Calculated properties

formula, symmetry, system, theory, calculated band gap [eV], experiment
ordered CuAlSe1.5S0.5, No. 5, -, GW (G0W0 from r²SCAN), 2.64, -
PbCrO4, No. 14, on the r2SCAN structure, G0W0 from HSE06, 3.48, "band gap = 2.3 eV (monazite, monoclinic P21/n, optical absorption)"
ThNI, No. 129, -, GW (G0W0 from r²SCAN), 4.00, -
Cs3Ag2AcF9, No. 164, -, HSE06, 0.38, -
VWO4, No. 63, -, r²SCAN+U, 0.83, -
CuZn2AlSe4, No. 121, -, GW (G0W0 from r²SCAN), 2.45, -
Cu2CdSiS4, No. 31, on the r2SCAN structure, "G0W0 from r²SCAN, plus r²SCAN's shift by spin-orbit coupling", 2.34, band gap = 2.45 eV (orthorhombic)
stannite Cu2MgSnS4, -, -, GW (G0W0 from r²SCAN), 1.45, band gap = 1.6 eV
Mn3Ti3Se8, No. 166, -, HSE06, 0.90, -
SrLaIrO6, No. 163, -, HSE06, 0.85, -
KY2CuS4, No. 63, -, GW (G0W0 from r²SCAN), 2.37, -
Zr2Ni2GaSb, No. 122, -, GW (G0W0 from r²SCAN), 0.80, -
Ag2CuMnCl6, No. 146, -, HSE06, 0.32, -
Fr2CoCl5, I4mm, -, HSE06, 1.71, -
Y5AlSi2, I4/mcm, -, r2SCAN, 0.00, -
kesterite AgCuZnSnSe4, -, -, GW (G0W0 from HSE06), 1.10, "AgCuZnSnSe4 (alloy, I-4): band gap = 1.12 eV (film)"
NaSr3MoO6, No. 15, -, r²SCAN+U, 1.14, -
BiMgF6, No. 148, -, HSE06, 1.33, -
fluorite AmO2, -, -, HSE06, 0.66, -
Pb0.867Sn0.133Se, No. 225, random alloy, HSE06, 0.53, -
V3PtC, No. 166, -, r2SCAN, 0.00, -
pyrochlore AgSbO3, -, on the r2SCAN structure, G0W0 from PBE, 2.34, "optical gap = 2.3 eV (at room temperature, by spectroscopic ellipsometry, on a polished pressed pellet)"
Na3MnPu2Se6, No. 12, -, HSE06, 0.52, -
YRh4O8, R-3m, -, HSE06, 0.40, -
Rb3Ce3HfS8, R-3m, -, HSE06, 2.69, -
Cu2CdSnTeSe3, Cm, -, GW (G0W0 from HSE06), 0.80, -
chalcopyrite CuAlS2, -, on the r2SCAN structure, "G0W0 from r²SCAN, plus r²SCAN's shift by spin-orbit coupling", 3.31, band gap = 3.45 eV
Sr5As3, No. 193, -, HSE06, 0.75, -
chalcopyrite CuGaSe2, -, on the r2SCAN structure, "G0W0 from r²SCAN, plus r²SCAN's shift by spin-orbit coupling", 1.31, band gap = 1.68 eV (bulk)
Tl2Cu2SnS4, No. 72, on the r2SCAN structure, G0W0 from HSE06, 1.49, band gap = 1.4 eV (powder)
Cs2AgBiCl6 double perovskite, Fm-3m, on the r2SCAN+rVV10 structure, G0W0 from r²SCAN, 3.67, band gap = 2.77 eV (double perovskite)
Na3VB6O13, No. 19, on the r2SCAN structure, G0W0 from PBE, 6.43, -